First-principles data

DFT-PBEsol run on SrYIr4C4 (No. 22) finished: atomic volume = 14.1 Å3/atom
PET-MAD-S 1.6 (machine-learned potential) run on La5N4As (No. 12) finished: atomic volume = 20.1 Å3/atom
DFT-r2SCAN run on LiCr3O8 (Pnnm), spins alternating (001) planes finished: atomic volume = 11.6 Å3/atom
MACE-MPA-0 (machine-learned potential) run on Na2MgSi2O6 (No. 148) finished: atomic volume = 12.5 Å3/atom
PET-OMat-S (machine-learned potential) run on CaIrO3 (No. 63), +1% biaxial strain in the (001) plane finished: atomic volume = 11.8 Å3/atom [lab value: unstrained CaIrO3 (Cmcm): volume = 11.34 Å³/atom (298 K, diffraction)]
DFT-PBE run on cubic perovskite CsCaCl3 (No. 221) finished: atomic volume = 32.6 Å3/atom
optB88-vdW run on ordered MgS0.25Te0.75 (No. 115), +0.75% biaxial strain in the (001) plane finished: atomic volume = 31.3 Å3/atom
PET-OMAD-S (machine-learned potential) run on ordered Ge0.75Si0.25 (No. 160) finished: atomic volume = 22.0 Å3/atom
SevenNet-l3i5 (machine-learned potential) run on NbHg (No. 51) (remark: doubtful: it relaxed to a cell whose proportions differ from the given one's by over 8%) finished: atomic volume = 19.5 Å3/atom
DFT-PBEsol run on B2 ScCu (Pm-3m) finished: atomic volume = 16.6 Å3/atom [lab value: volume = 17.26 Å³/atom (diffraction)]
PET-MAD-S 1.6 (machine-learned potential) run on In2Ga3N2As3 (No. 44), -0.5% uniaxial strain along [100] finished: atomic volume = 19.4 Å3/atom
DFT-PBE run on Hf2ZrTiN4 (P2/m), -1% biaxial strain in the (001) plane finished: atomic volume = 11.2 Å3/atom